Calculated properties

Task: estimate the DFT (r2SCAN) result for Lu6Zr21C26 in Fm-3m.
Answer: E_form -0.9 eV/atom

Task: estimate the r²SCAN+rVV10 result for Te3Y2 in C2/m.
Answer: E_form -1.6 eV/atom

Q: What does DFT (r2SCAN) give for pyrochlore AgO3Sb?
A: The E_form is -1.1 eV/atom.

Task: estimate the DFT (r2SCAN) result for Cl4ORb6 in R-3c.
Answer: E_form -1.9 eV/atom

Q: What does DFT (r2SCAN) give for SrZn11 in I41/amd?
A: The E_form is -0.2 eV/atom.

Q: What does DFT (r2SCAN) give for Be4CaN21OP8Y5 in Cm?
A: The E_form is -1.3 eV/atom.

Q: What does DFT (r2SCAN) give for Be4Ga2MgN8Si2 in P2/c?
A: The E_form is -1.0 eV/atom.

Q: What does DFT (r2SCAN) give for CaDyRu2Si2 in P4/nmm?
A: The E_form is -0.8 eV/atom.

Q: What does DFT (r2SCAN) give for Ta2Nb3Re5 in P4/mmm?
A: The E_form is -0.4 eV/atom.

Task: estimate the DFT (r2SCAN) result for V4Ni12Cu3Zn in P21/m.
Answer: E_form -0.2 eV/atom

Task: estimate the r²SCAN+rVV10 result for Cd16Te in P3 (ISPIN = 1).
Answer: E_form 0.0 eV/atom

Q: What does DFT (LDA) give for LuCu4Ag in F-43m?
A: The E_form is -0.3 eV/atom.

Q: What does DFT (PBEsol) give for Cu5S3 in P63/mmc?
A: The E_form is -0.1 eV/atom.

Task: estimate the DFT (r2SCAN) result for Ir2O6Sn in Pmma.
Answer: E_form -1.2 eV/atom

In the lab, O4PbSr2 (Pbam) shows a formation enthalpy of -1565 kJ/mol (powder, 298.15 K, isoperibol solution calorimetry in 6M HCl).
Task: estimate the DFT (r2SCAN) result for O4PbSr2 in Pbam.
Answer: E_form -2.3 eV/atom

Q: What does r²SCAN+rVV10 give for La3InTe2 in Cmcm?
A: The E_form is -1.4 eV/atom.